When an isolated sheet of tetradymite (Bi2Te2S) (R-3m, No. 166) (2-layer slab) is calculated with HSE06, the theoretical VBM–CBM gap is 1.08 eV. In the lab, bulk Bi2Te2S (R-3m) shows a band gap of 0.22 eV (polycrystal, from the Seebeck coefficient against temperature).
When the SnNaS2(11-20) surface (R-3m, No. 166) (thickness t = 5.8 Å) is calculated with PBEsol, the theoretical VBM–CBM gap is 0.00 eV.
When an isolated sheet of TiHfS2Se2 (Cm, No. 8) (2-layer slab) is calculated with PBE, the theoretical VBM–CBM gap is 0.00 eV.
We ran vdW-DF-cx on Co4Si3Ge (R3, No. 146) and found that its theoretical VBM–CBM gap is 0.00 eV.